Calculated properties

## MgCdZnTe3 [P3m1], B substituting for Zn, 1 in 4
r2SCAN results
remark: doubtful: the moment doesn't fit the electron count, so bands are partly filled on this k-mesh
calculated widest DOS gap near the Fermi level E_F: 0.593 eV
calculated occupied-unoccupied gap: 0.000 eV

## Si3GeO8 [P-4m2]
MACE-MPA-0 (machine-learned potential) results
average volume per atom: 18.2 Å3/atom

## LuInO3 [C2/m]
MACE-MPA-0 (machine-learned potential) results
average volume per atom: 13.9 Å3/atom

## orthorhombic O4SiW(100) surface [Cmmm, orthorhombic], 6.4 Å film
r2SCAN results
surface energy σ: 1.21 J/m²

## hcp Ag [P63/mmc], (10-10) surface, 14.9 Å film
PET-MAD-S 1.6 (machine-learned potential) results
surface energy σ: 0.95 J/m²
measured: Ag (Fm-3m): mean surface energy 1.14 J/m²

## tetragonal NbP(110) surface [I4_1md, tetragonal], 8.2 Å film
r2SCAN results
remark: doubtful: so small a gap may close between the k-points
calculated bandgap: 0.06 eV
measured: bulk NbP (I41md): band gap 0 eV (a metal, no gap)

## LaLuO3 [P3m1], (11-20) surface, 3.8 Å film
PBE0@PBE results
calculated bandgap: 5.18 eV
measured: LaLuO3 (Pnma): optical gap 5.6 eV (at an unstated temperature, on a single crystal)

## orthorhombic BaSi(100) surface [Cmcm, orthorhombic], 7.4 Å film
PBEsol results
surface energy σ: 0.89 J/m²

## monoclinic C5Ta3Ti2 [C2/m, monoclinic]
PBE results
remark: doubtful: it includes the strain energy of another functional's geometry
ΔH_f: -0.80 eV atom⁻¹

## tetragonal N3Ti2Zr [I4/mmm, tetragonal], Hf dopant on a Zr site, 1 in 5
optB88-vdW results
mean density of states in a window of roughly ±0.4 eV centred on E_F: 0.396 states/eV per atom

## Hf2S6Sn, neutral Sn-on-S antisite defect (next to 2 Hf and 1 Sn) in a sheet, 27-atom cell
PBEsol results
remark: doubtful: the k-points may have missed a band edge, or a crossing of bands
E_vac − E_CBM: 5.33 eV

## CuPt-ordered GaP0.5As0.5(11-20) surface, 5.9 Å film
PBE results
E_vac − E_CBM: 4.89 eV

## monoclinic ordered In0.8Al0.2As [Cm, monoclinic], neutral vacancy on the As sublattice (site 1 of 5), 30-atom cell, from the pure elements
PBE results
remark: doubtful
E_f: 2.61 eV

## orthorhombic Al6CuRu5 [Cmmm, orthorhombic], neutral vacancy on the Al sublattice (next to 6 Al and 8 Ru), 24-atom cell
PBEsol results
average outward relaxation of the first-neighbor shell around the defect: -0.030 angstrom
largest displacement of a host atom: 0.112 angstrom

## triclinic GeO7ScSiY [P1, triclinic]
MACE-MPA-0+D3(BJ) (machine-learned potential) results
G_Hill: 53.00 GPa
Young's modulus E in the Hill approximation: 140.4 GPa
highest Gamma-point phonon wavenumber of the calculated cell: 935.9 1/cm
excess enthalpy over a mechanical mixture of Cm Sc2GeSiO7 and Cm Y2GeSiO7: -4.499 meV/atom
Poisson's ratio (Voigt–Reuss–Hill average): 0.325
v_L (polycrystal): 7.064 km/s

## trigonal ordered Sc0.5Ga0.5N [P3m1, trigonal]
PBEsol results
density: 4.650 g/cm^3
mean NN distance: 1.997 angstrom
unit cell dimension a: 3.328 angstrom
lattice parameter c: 15.94 angstrom
average nearest-neighbor distance around Ga (CN = 4): 1.992 angstrom

## hexagonal BiInNi3 [P-6m2, hexagonal], neutral Ni-on-In antisite defect, 30-atom cell, from the pure elements
PBE results
remark: doubtful
E_f: 1.97 eV

## orthorhombic Si4TiW(110) surface [F222, orthorhombic], 6.1 Å film
optB88-vdW results
remark: doubtful: it includes the strain energy of another functional's geometry
surface energy σ: 2.40 J/m²

## CoFe2, slab cut parallel to the (010) plane, about 8 Å thick ({110} on the underlying cubic axes), with Ru for the outermost Fe
LDA results
total magnetic moment per atom: 1.30 Bohr magnetons per atom

## hexagonal NW [P6_3mc, hexagonal], neutral C interstitial, 36-atom cell, W-rich
r2SCAN results
remark: doubtful: it includes the strain energy of another functional's geometry
E_f: 1.48 eV

## triclinic In6SSe5 [P1, triclinic], neutral vacancy on the In sublattice (site 2 of 6), 36-atom cell
r2SCAN+D3(BJ) results
average outward relaxation of the first-neighbor shell around the defect: -0.755 angstrom
largest displacement of a host atom: 1.369 angstrom

## rhombohedral GeSe [R3m, rhombohedral]
PBEsol results
average volume per atom: 21.8 Å3/atom
measured: GeSe (Pnma): volume 22.91 Å³/atom (diffraction)

## InGa2AlSb4 [R3m]
r2SCAN results
calculated direct gap E_g,dir: 0.234 eV

## rhombohedral Al4CuRu [R-3m, rhombohedral]
r2SCAN results
mean density of states in a window of roughly ±0.2 eV centred on E_F: 0.361 states/eV per atom

## S7SeSn3Ti, neutral vacancy on the Sn sublattice (next to 5 S and 1 Se) in a sheet, 36-atom cell
HSE03 results
calculated widest DOS gap near the Fermi level E_F: 0.778 eV
calculated occupied-unoccupied gap: 0.778 eV

## cubic ordered Si0.375Ge0.625 [P-43m, cubic]
GFN1-xTB (tight binding) results
polycrystalline shear wave velocity: 3.075 km/s
θ_D^el: 356.7 K

## cubic MnV [Pm-3m, cubic]
SCAN results
remark: doubtful: the average over energy may be far from the value at the Fermi level itself, and can even change the other way
mean density of states in a window of roughly ±0.4 eV centred on E_F: 0.349 states/eV per atom

## hexagonal ordered W0.25Mo0.75N [P-6m2, hexagonal], neutral vacancy on the W sublattice, 32-atom cell, from the pure elements
PBEsol results
E_f: 0.95 eV

## B20 CrSi(001) surface, 6.8 Å film
r2SCAN results
remark: doubtful: it includes the strain energy of another functional's geometry
surface energy σ: 2.21 J/m²

## trigonal ordered In0.5Ga0.5P(11-20) surface [P3m1, trigonal], 6.0 Å film
HSE06@PBE results
E_vac − E_CBM: 4.22 eV

## trigonal BrClCuLi(11-20) surface [P3m1, trigonal], 15.5 Å film
r2SCAN+D3(BJ) results
E_vac − E_VBM: 5.11 eV

## cubic S [Pm-3m, cubic]
MACE-MPA-0 (machine-learned potential) results
average volume per atom: 17.3 Å3/atom
measured: S (Fddd): volume 25.52 Å³/atom (diffraction)